Computed values

F6 Ga1 Tl1 [R3̄], (0001) plane strained biaxially by +3% by HSE06 → mean atomic volume 14.9 A^3/atom
Ga5 In3 P7 Sb1 [Pm] by LAK (remark: doubtful: it includes the strain energy of another functional's geometry) → ΔE_f -0.40 eV per atom
Ca6 In2 O1 [Fm3̄m] by SevenNet-0 (machine-learned potential) → VRH shear modulus G 14.75 GPa, VRH-averaged elastic modulus E 38.30 GPa, C11 45.72 GPa, C12 24.56 GPa, C44 18.44 GPa, Voigt-Reuss-Hill Poisson ratio ν_VRH 0.298
K2HgSnS2Te2 [Fmm2] by PBEsol → ΔE_f -0.51 eV per atom
ScAgNiGa [P-3m1] by revTPSS (remark: doubtful: it includes the strain energy of another functional's geometry) → total energy with respect to the P63mc structure 7.63 meV atom⁻¹
ordered Ni₂Ge₀.₅Si₀.₅ [P4/mmm] by PBEsol+DMFT → largest local d moment surviving at long times in the paramagnet 0.031 μB, largest instantaneous d-shell magnetic moment 0.987 μB, mass enhancement m*/m 1.222
C1 Ga1 Hf1 Nb1 [Pm] by LDA → average DOS within approximately ±0.2 eV of the Fermi level 0.400 states/eV per atom
Se4 Sn1 Zn3 [I4/mmm] by PBEsol → ΔE_f -0.39 eV per atom
ZrTi4Ir [C2/m], +1.5% biaxial strain in the (001) plane by BEEF-vdW → average DOS within approximately ±0.2 eV of the Fermi level 1.240 states/eV per atom, elastic strain energy 4.557 meV atom⁻¹, half-trace of the in-plane stress tensor (compression negative) 3.184 GPa
Br2 La2 P1 [P3̄m1] by HSE06+D3(BJ) → average DOS within approximately ±0.2 eV of the Fermi level 0.269 states/eV per atom
Be1 Cd1 Hg1 Te3 [P3m1] by PBEsol → electron effective mass m* 0.05 mₑ
Ru3 Ti5 [P4/mmm] by PBEsol → C33 311.9 GPa, C44 88.05 GPa, Voigt-Reuss-Hill Poisson ratio ν_VRH 0.283, longitudinal wave velocity of the polycrystalline aggregate 6.453 km/s, shear sound speed (polycrystalline) 3.547 km/s, Debye temperature (elastic) 481.7 K
MnFe3PtNi3 [Imm2], -1% biaxial strain in the (001) plane by PBEsol+DMFT → largest local d moment surviving at long times in the paramagnet 3.404 μB, largest instantaneous d-shell magnetic moment 3.602 μB
I4 K1 La1 [P4/mmm] by BEEF-vdW → C13 7.12 GPa, C33 26.51 GPa, C44 3.07 GPa, Voigt-Reuss-Hill Poisson ratio ν_VRH 0.329, longitudinal wave velocity of the polycrystalline aggregate 2.551 km/s, shear sound speed (polycrystalline) 1.287 km/s
C₃H₆N₆O₅ [P2₁/c] by PBEsol+D3(BJ) (remark: doubtful) → m_h* (harmonic average over directions) 7.846 mₑ
Ag4 Ba2 Cu1 Ge3 [P4̄m2], (001) plane strained biaxially by +0.5% by PET-OMAD-S (machine-learned potential) → elastic strain energy 0.195 meV atom⁻¹, half-trace of the in-plane stress tensor (compression negative) 0.259 GPa
Ag1 Al1 In1 Li1 S4 [I4̄] by GW (G0W0@HSE06) → calculated lowest direct bandgap 3.655 eV
Co1 Ge1 In1 [P4/nmm] by MACE-MPA-0 (machine-learned potential) → C44 21.81 GPa, Voigt-Reuss-Hill Poisson ratio ν_VRH 0.339, longitudinal wave velocity of the polycrystalline aggregate 3.654 km/s, shear sound speed (polycrystalline) 1.805 km/s, Debye temperature (elastic) 234.6 K
Cl3 Lu1 [P6₃/m], constrained to the LuBr₃ lattice by HSEsol → calculated energy band gap 5.36 eV
Zr3O [P6322], at 5 GPa by PBEsol → mean atomic volume 16.9 A^3/atom; vs experimental value: Zr3O (R-3c) at ambient pressure: volume 17.83 Å³/atom (diffraction)
Zr3VO [Cmcm], spins ferromagnetic by PBEsol → average DOS within approximately ±0.2 eV of the Fermi level 1.018 states/eV per atom, near-E_F spin polarization -7.48 %, largest atomic spin magnetic moment 1.148 μB
C2 Cu1 N3 [Cmcm] by r2SCAN+D3(BJ) (remark: doubtful) → m_h* (harmonic average over directions) 1.010 mₑ
Hf1 N4 V1 Zr2 [Cm], [100] axis strained uniaxially by -1.5% by PBEsol → net magnetization 0.00 μB/atom
Sr2CaMgCl8 [Cmmm], +2% biaxial strain in the (100) plane, other dimensions held by MN12-SX → calculated lowest direct bandgap 5.700 eV